Calculated properties

hexagonal VCuO$_2$ (P6$_3$/mmc, no. 194), at the lattice parameters of ScCuO$_2$
functional: PBEsol
net magnetic moment μ: 0.50 μB per atom

orthorhombic Sc$_4$TeS$_2$ (Cmcm, no. 63), +1% biaxial strain parallel to (010)
functional: SevenNet-0 (machine-learned potential)
E$_{strain}$: 0.682 meV/atom
⟨σ$_∥$⟩ (tension positive): 0.521 GPa

open-framework silicon (Si24) (Cmcm, no. 63), uniaxially strained by +1.6% along [001], zero transverse strain
functional: r2SCAN
electron band mass: 0.29 m₀
measured: unstrained Si (Fd-3m): electron mass = 0.191 mₑ (the transverse mass)

RbFeI3 (P63/mmc), spins 90° spiral
functional: LDA
density of states within about 0.4 eV of the Fermi energy: 0.743 states/eV per atom
highest spin magnetic moment among all atomic sites: 3.283 μ_B
energy relative to the FM-initialized state: 6.878 meV per Fe atom

tetragonal InGa$_2$Al$_2$P$_5$ (I$\bar{4}$m2, no. 119), -1.5% biaxial strain parallel to (001)
functional: GFN1-xTB (tight binding)
E$_{strain}$: 3.187 meV/atom
⟨σ$_∥$⟩ (tension positive): -1.524 GPa

MnGe3S4 (Pmmm)
functional: MS2
remark: not the ground state
net magnetic moment μ: 0.62 μB per atom

monoclinic CsUO$_3$Br (P2$_1$/m, no. 11)
functional: PBEsol
mean atomic volume: 23.6 Å³/atom

Ti2SiWC4 (P3m1)
functional: MACE-MPA-0 (machine-learned potential)
wavenumber of the lowest-lying optical phonon at the Brillouin zone centre (negative if imaginary): 37.08 1/cm